First-principles data

K in Im-3m, (111) surface, 7.6 Å film
functional: PBE
avg. NN distance r<sub>NN</sub>: 4.472 Å
film thickness measured between the outermost atomic centers: 5.963 Å
shortest nearest-neighbor distance: 4.458 Å

GaAl3Sb4 in Pm
functional: PET-MAD-S 1.6 (machine-learned potential)
mean atomic volume: 29 Å³ per atom

ZrTa<sub>7</sub>C<sub>8</sub> in No. 10
functional: WC
remark: doubtful: it includes the strain energy of another functional's geometry
formation enthalpy: -0.7 eV atom⁻¹

(110) CsCl-type CoFe surface, 4.0 Å thick
functional: PBEsol
surface energy γ: 2.6 J/m²

Sb2SSeTe in R3m
functional: LDA
remark: doubtful: the gap is so narrow that the bands may be inverted
effective mass of electrons: 0.11 m_0

WS<sub>2</sub>, chlorine atom occupying a sulfur lattice site (Cl<sub>S</sub>) in a sheet, 1-in-24 replacement
functional: RPBE
remark: doubtful: it includes the strain energy of another functional's geometry
substitution energy E<sub>sub</sub>: 1.7 eV

TiOBr in No. 59, two-dimensional (2D) nanosheet, 1L
functional: vdW-DF-cx
remark: doubtful: it includes the strain energy of another functional's geometry
formation enthalpy: -2.4 eV atom⁻¹

IrV, thin (110)-oriented layer, thickness of about 8 Å, with substitution of the outermost Ir by Pt
functional: PBE
average DOS within approximately ±0.2 eV of the Fermi level: 1.257 states/eV per atom
spin polarization ratio near the Fermi energy: 4.63 %
largest single-site spin moment (m<sub>max</sub>): 0.562 μB

ZnSiN<sub>2</sub> in No. 156
functional: r2SCAN+D3(BJ)
formation enthalpy: -0.7 eV atom⁻¹

SnSb<sub>2</sub>Te<sub>4</sub> in No. 166
functional: LDA
formation enthalpy: -0.2 eV atom⁻¹
experimental value: formation enthalpy -0.2126 eV/atom (powder, 298 K, EMF of concentration cells)

IrCoCuAl3 in P4mm, Si substituting for Al (next to 4 Cu and 4 Ir), 1 in 12
functional: LDA
average DOS within approximately ±0.4 eV of the Fermi level: 0.349 states/eV per atom
total spin magnetic moment of the cell: 0.005 μB
largest single-site spin moment (m<sub>max</sub>): 0.001 μB

(010) ordered GeS<sub>0.5</sub>Te<sub>0.5</sub> surface in No. 8, 8.0 Å thick
functional: PBEsol
conduction band minimum below the vacuum level: 4.1 eV

(001) ScAlO<sub>3</sub> surface in No. 12, 12.8 Å thick
functional: LDA
VBM depth below vacuum: 6.4 eV

NaCl-type BaS, nitrogen atom occupying a sulfur lattice site (N<sub>S</sub>), doped with 6.25% nitrogen
functional: PBE
total spin magnetic moment of the cell: 1 μB

W2MoVS8 in Pmm2, Nb substituting for W (site 2 of 2), 1 in 4
functional: LDA
remark: doubtful: it includes the strain energy of another functional's geometry
substitution energy E<sub>sub</sub>: -0.6 eV

(110) ordered Sc<sub>0.6</sub>Ga<sub>0.4</sub>N surface in No. 139, 8.8 Å thick
functional: PBEsol
VBM depth below vacuum: 3.9 eV

ordered AlAs<sub>0.75</sub>P<sub>0.25</sub> in No. 215
functional: PBEsol
mean atomic volume: 22 Å³ per atom

(010) MnWSi<sub>2</sub> surface in No. 38, 7.5 Å thick
functional: PET-OMat-S (machine-learned potential)
surface energy γ: 2.2 J/m²

SnO in No. 31, two-dimensional (2D) nanosheet, 1L
functional: HSE06@PBE
computed bandgap energy: 3.4 eV
experimental value: SnO (P4/nmm): optical gap 4.2 eV (nanostructure, 1 layer, electron energy-loss onset)

(11-20) hexagonal HfB<sub>2</sub> surface, 4.7 Å thick
functional: LDA
work function Φ: 4.5 eV
experimental value: HfB2 (P6/mmm): work function 3.6 eV (298 K)

(100) AgInSe<sub>2</sub> surface in No. 129, 7.9 Å thick
functional: r2SCAN
remark: doubtful: it includes the strain energy of another functional's geometry
surface energy γ: 0.4 J/m²

CdHg<sub>2</sub>Zn<sub>2</sub>Te<sub>5</sub> in No. 44
functional: r2SCAN
orientationally averaged effective hole mass (harmonic average): 0.142 m_0
excess enthalpy over a mechanical mixture of Imm2 Cd<sub>3</sub>Zn<sub>2</sub>Te<sub>5</sub> and Imm2 Hg<sub>3</sub>Zn<sub>2</sub>Te<sub>5</sub>: 1.127 meV per atom

(100) Mg<sub>2</sub>SnSiN<sub>4</sub> surface in No. 82, 4.7 Å thick
functional: PBE
avg. NN distance r<sub>NN</sub>: 1.905 Å
film thickness measured between the outermost atomic centers: 2.558 Å
shortest nearest-neighbor distance: 1.751 Å

CSi2N4 in P21/m, (010) surface, 4.1 Å film
functional: HSE06@PBE
conduction band minimum below the vacuum level: 4.4 eV

ordered W<sub>0.5</sub>Mo<sub>0.5</sub>Te<sub>2</sub> in No. 51, two-dimensional (2D) nanosheet, 2-layer stack
functional: PBEsol
conduction band minimum below the vacuum level: 3.8 eV

In3Al2GaP3As3 in Cm, (010) surface, 18.4 Å film
functional: r2SCAN
remark: doubtful: it includes the strain energy of another functional's geometry
surface energy γ: 0.8 J/m²

Ga<sub>13</sub>C<sub>2</sub> in No. 166, neutral hydrogen in an interstitial position (H<sub>i</sub>), 30-atom host supercell, Ga-rich regime
functional: PET-OMat-S (machine-learned potential)
formation energy E<sub>f</sub>: 0.4 eV

(100) TiIrO<sub>4</sub> surface in No. 65, 12.7 Å thick
functional: rev-vdW-DF2
work function Φ: 6.0 eV

MnPtTe<sub>2</sub> in No. 164
functional: PBE
total magnetic moment per atom: 0.9 μ_B/atom

RbCu<sub>4</sub>S<sub>3</sub> in No. 123
functional: PBEsol
remark: doubtful
average DOS within approximately ±0.4 eV of the Fermi level: 0.413 states/eV per atom

Ga<sub>3</sub>Al<sub>2</sub>As<sub>2</sub>Sb<sub>3</sub> in No. 8, neutral antimony-on-aluminum antisite (Sb<sub>Al</sub>) (next to 4 Sb), 30-atom simulation cell
functional: HSE03
total spin magnetic moment of the cell: 0.021 μB
largest single-site spin moment (m<sub>max</sub>): 0.005 μB

HfCoSi, thin (110)-oriented layer, slab thickness of about 8 Å, indexed in the ordered cell, Co atoms nearest the surface replaced with Pt
functional: r2SCAN+rVV10
average DOS within approximately ±0.2 eV of the Fermi level: 0.705 states/eV per atom